Simulation summary

Task: estimate the MS2 result for MnSn2 (I4/mcm) (remark: in its own antiferromagnetic order).
Answer: total magnetic moment per atom 0.00 μB per atom

Q: What does MS2 give for titanite-type CaSi2O5 (C2/c)?
A: The a is 6.358 angstrom, the lattice parameter b is 8.390 angstrom, the c lattice constant is 6.558 angstrom and the unit cell parameter beta is 113.41 deg.
Experiment gives it a = 6.342 Å (single crystal, single-crystal X-ray diffraction at room pressure, on the paper's own axes).

Task: estimate the DFT (r2SCAN) result for rocksalt KF (geometry optimized at the r²SCAN-D4 level).
Answer: ion-clamped dielectric constant 1.94
As measured, it has an electronic permittivity of 1.85 (square of refractive index).

Q: What does DFT-PBE give for HgIn2Te4 (I-42m)?
A: The ΔHf is -0.30 eV atom⁻¹.